GGA-PBEsol run on Mg₂C₃ [C2/m, No. 12], uniaxial strain ε = +1.2% along [001] finished: lowest Γ-point phonon frequency excluding acoustic modes (imaginary reported as negative) = 229.5 cm-1
HSE run on MoCo₂Si₃ [P4̄m2, No. 115] finished: formation energy from the elements = -0.24 eV per atom
r²SCAN run on TaW3 [P4/nmm] finished: bulk resistivity at room temperature = 4.6 μΩ·cm
PET-OMat-S (machine-learned potential) run on AuSnSb [P213] finished: lowest Γ-point phonon frequency excluding acoustic modes (imaginary reported as negative) = 36.76 cm-1
HSE run on Al₃ZnSc₂ [P6₃/mmc, No. 194] finished: average volume per atom = 17.8 Å³ per atom
r²SCAN+D3(BJ) run on Ga4PAs3 [Pmm2] finished: average volume per atom = 21.8 Å³ per atom
HSE run on Al₂In₂NP₃ [Pmm2, No. 25], uniaxial strain ε = -3% along [010] finished: calculated energy gap = 0.81 eV
optB88-vdW run on HgTe [P3₂21, No. 154], applied [112̄0]–[0001] shear of +3.6% (remark: without LO-TO splitting) finished: highest optical phonon frequency at Γ = 160 cm-1; vs expt.: HgTe (zinc blende, F-43m): highest zone-centre phonon 116 cm⁻¹ (film, 1.5 K, resonant Raman scattering)
GGA-PBEsol run on AlAgSiS₄ [I4̄, No. 82], -0.5% equibiaxial strain in (001) finished: calculated direct band gap = 2.987 eV
MACE-MPA-0 (machine-learned potential) run on La₂MgSiO₆ [I4/m, No. 87], -2.4% equibiaxial strain in (001) finished: energy difference ΔE with respect to the unstrained lattice = 14.50 meV per atom, half-trace of the in-plane stress tensor (compression negative) = -8.959 GPa
optB86b-vdW run on Co₂VNbSb₂ [P4̄m2, No. 115] finished: electronic DOS in a window of about ±0.2 eV centered on the Fermi energy = 0.955 states/eV per atom, spin polarization around the Fermi energy = 88.67 %, max. atomic spin moment ms = 1.717 μB
PET-MAD-S 1.6 (machine-learned potential) run on WIr2In [P4/mmm] finished: bulk modulus K = 215 GPa
DFT-LDA run on SrO2 [Cmcm] finished: calculated direct band gap = 2.844 eV
r²SCAN+SOC run on CuZnV₃ [I4mm, No. 107] finished: formation energy from the elements = -0.01 eV per atom
GGA-PBEsol run on MgBa₂SeO₆ [Fm3̄m, No. 225] finished: formation energy from the elements = -2.19 eV per atom
r²SCAN run on Cr₂O [P3̄m1, No. 164], lattice fixed to that of V₂O finished: electronic DOS in a window of about ±0.2 eV centered on the Fermi energy = 0.735 states/eV per atom, mean carrier speed at the Fermi energy = 2.669 10⁵ m/s, spin polarization around the Fermi energy = 63.36 %, max. atomic spin moment ms = 1.995 μB
PET-OMat-S (machine-learned potential) run on Ag2ZnSiS4 [Pmn21], -1% biaxial strain in the (001) plane finished: average volume per atom = 21.0 Å³ per atom
PBEsol on HSE06 bands with spin–orbit coupling run on SnSi₅ [I4̄m2, No. 119], uniaxial strain ε = -1.5% along [001] finished: average μh normal to the stress axis at 300 K = 2938 cm²/Vs
r²SCAN+D3(BJ)-ATM run on PdMoTiZr [F4̄3m, No. 216] finished: average volume per atom = 16.7 Å³ per atom
GGA-PBEsol run on CuAgFrPo₂ [I4̄m2, No. 119] finished: lowest Γ-point phonon frequency excluding acoustic modes (imaginary reported as negative) = 25.02 cm-1
PET-MAD-S 1.6+D3(BJ) (machine-learned potential) run on NbLaBa₂O₆ [C2/m, No. 12], +2% [010] uniaxial strain, lateral dimensions fixed finished: energy difference ΔE with respect to the unstrained lattice = 3.697 meV per atom, uniaxial stress σ (positive in tension) = 3.653 GPa
r²SCAN run on A15 AuV₃ [Pm3̄n, No. 223], lattice fixed to that of V₃Ga finished: electronic DOS in a window of about ±0.2 eV centered on the Fermi energy = 0.914 states/eV per atom, spin polarization around the Fermi energy = 24.87 %, max. atomic spin moment ms = 0.517 μB
r²SCAN run on BiSnHgSb [I2₁2₁2₁, No. 24] finished: ρ = 7.371 g/cm3, ⟨dNN⟩ = 2.849 Å, unit cell dimension a = 6.584 Å, lattice parameter b = 6.713 Å, lattice parameter c = 13.25 Å, mean distance between the antimony site and the 4 closest atoms = 2.834 Å
r²SCAN run on Ag₂MgSrSi₂ [P3̄m1, No. 164] finished: calculated energy gap = 0.00 eV